With r2SCAN, we obtain for neutral Pt on the Fe site in Cr₂FePt₉ in P4/mmm, No. 123 (supercell size: 48 atoms) a mean density of states in a window of roughly ±0.4 eV centred on E_F of 0.999 states/eV per atom, a spin polarisation of the electronic states near the Fermi level of 35.12 %, a total spin moment per cell of 39.46 μ_B and a maximum atom-resolved spin moment of 3.602 μ_B. With BEEF-vdW, we obtain for Al substituting for Ti in Ti2Ag in I4/mmm (1 in 18) (remark: doubtful: it includes the strain energy of another functional's geometry) a substitution energy of -0.52 eV. With r2SCAN, we obtain for a neutral N vacancy (next to 3 Hf, 1 Nb and 2 Ti) in Hf2TiNbN4 in I-4m2 (32-atom cell) a mean outward displacement of first-shell atoms from the defect site of 0.004 Å and a maximum host-atom displacement of 0.058 Å. With r2SCAN, we obtain for the (010) surface of Ag2GeTe3 in Cmc21 (3.8 Å film) an E_vac − E_CBM of 3.93 eV. Calculations on Co-site In in Co₂Ta in Fd-3m, No. 227 (1 out of 16) with PBEsol (remark: doubtful) yield a total spin moment per cell of 0.307 μ_B. Calculations on Cu-site Ru in chalcopyrite copper gallium ditelluride (1 out of 10) with r2SCAN yield a total spin moment per cell of 3 μ_B and a maximum atom-resolved spin moment of 1.858 μ_B. With HSE06, we obtain for the (110) surface of MnCo3Ga4 in P4/mmm (3.9 Å film) (remark: doubtful) an electron work function of 4.16 eV. With rMS-RPBEl, we obtain for potassium hexachloroniobate(IV) (K₂NbCl₆) in P4/mnc, No. 128 a mean density of states in a window of roughly ±0.4 eV centred on E_F of 0.820 states/eV per atom. With PBEsol, we obtain for AgAu₂Pd₇Sn₂ in Cm, No. 8 a mean density of states in a window of roughly ±0.4 eV centred on E_F of 0.451 states/eV per atom. With PBEsol, we obtain for a neutral Fe vacancy in BaC₂Fe₂ in I4/mmm, No. 139 (supercell size: 25 atoms) a mean outward displacement of first-shell atoms from the defect site of 0.101 Å and a maximum host-atom displacement of 0.102 Å. Calculations on an InNbTi₂(110) slab in P4/mmm, No. 123 (9.4 Å thick) with MACE-MPA-0 (machine-learned potential) yield a surface formation energy of 1.57 J/m^2. Calculations on Cd₂MgSe₃ in P-3m1, No. 164 with HSE06 yield a calculated electronic band gap of 1.02 eV. With PBEsol, we obtain for Al-site P in rhombohedral AlBiO₃ in R3c, No. 161 (1 out of 8) a substitution energy of 5.88 eV. With PBEsol, we obtain for Al₂Ga₃InP₆ in C2, No. 5 a bulk modulus B of 82 GPa. Calculations on a Cu₂InRh(100) slab in I-4m2, No. 119 (3.9 Å thick) with GAM yield an electron work function of 4.13 eV. Calculations on a PRuS(001) slab in P2₁/c, No. 14 (10.8 Å thick) with PBEsol yield a surface formation energy of 1.04 J/m^2. Calculations on a BaIr₂(001) slab in P4₃32, No. 212 (10.0 Å thick) with TASK yield an electron work function of 2.85 eV. Calculations on Ir2Pt2Cu3 in P-1 with HISS yield a mean density of states in a window of roughly ±0.4 eV centred on E_F of 0.539 states/eV per atom. Calculations on neutral Ni on the Mg site in In₃Mg₂Ni₃ in P6₃/mcm, No. 193 (32-atom supercell, referenced to the pure elements) with r2SCAN+rVV10 yield an E_form of 0.52 eV. Calculations on a CuGeSc(10-10) slab in P-62m, No. 189 (22.3 Å thick) with r2SCAN+SOC yield a calculated electronic band gap of 0.00 eV. With r2SCAN-L, we obtain for Pt substituting for Cu in ZrCuGe in P4/nmm (1 in 8) (remark: doubtful: it includes the strain energy of another functional's geometry) a substitution energy of -0.78 eV. In experiments on CuCrO2 (R-3m), the ordered moment is 2.8 μB (single crystal, for Cr, 5 K, neutron diffraction). Calculations on CuCrO2 in Cmcm with vdW-DF2 yield a maximum atom-resolved spin moment of 2.646 μ_B. With vdW-DF-cx, we obtain for a neutral Ti-on-Cu antisite (12-fold site) in Ti3Cu4Si2 in P-62m (27-atom cell) a mean density of states in a window of roughly ±0.4 eV centred on E_F of 0.620 states/eV per atom. In the lab, Bi2Te3 (R-3m) shows a = 4.38 Å (trigonal). With r2SCAN+rVV10, we obtain for rhombohedral Bi2Te3 in R-3m a unit-cell parameter a of 4.393 Å and a c-axis lattice parameter of 31.63 Å. With r2SCAN, we obtain for a C₄MoTi₂V(11-20) slab in R3m, No. 160 (6.0 Å thick) a ⟨d_NN⟩ of 1.991 Å, a distance between the top and bottom atomic planes of the slab of 4.596 Å and a minimum interatomic distance of 1.890 Å. Calculations on a neutral native Zr interstitial in Hf₂S₄Se₂Zr in P-3m1, No. 164 (supercell size: 36 atoms) with HSE06+D3(BJ) yield a calculated energy of the lowest unoccupied state relative to the highest occupied state of 0.000 eV. With LDA, we obtain for Ag₅Bi₂MgSe₈ in P1, No. 1 (short dopant–dopant distance) (remark: doubtful: it includes the strain energy of another functional's geometry) an E_int of the pair (< 0 for attraction) of -0.054 eV. Calculations on Fe-site Co (8-fold site) in Fe₃Ni in P2/m, No. 10 (16.7% Co doping) with r2SCAN yield a mean density of states in a window of roughly ±0.4 eV centred on E_F of 0.640 states/eV per atom, a spin polarisation of the electronic states near the Fermi level of -59.73 %, a total spin moment per cell of 17.49 μ_B and a maximum atom-resolved spin moment of 2.937 μ_B. With PBEsol+DMFT, we obtain for a neutral Si vacancy (next to 2 Hf, 4 Pt and 2 Si) in HfMoPt₄Si₆ in Pm, No. 6 (supercell size: 24 atoms) a largest long-lived d-shell local moment in the paramagnetic state of 0.028 μ_B and a largest instantaneous d-shell moment m_inst of 1.697 μ_B. With PBEsol, we obtain for a F₂Ra₂Te(100) slab in I4/mmm, No. 139 (8.9 Å thick) an E_vac − E_CBM of 1.89 eV. With AK13, we obtain for MgCd2Hf3N6 in P31m a CBM effective mass of 0.36 mₑ. With r2SCAN, we obtain for Al-site Fe in NiAs-type aluminium arsenide (1 out of 18) a mean density of states in a window of roughly ±0.4 eV centred on E_F of 0.222 states/eV per atom, a spin polarisation of the electronic states near the Fermi level of -2.14 %, a total spin moment per cell of 3.132 μ_B and a maximum atom-resolved spin moment of 3.028 μ_B.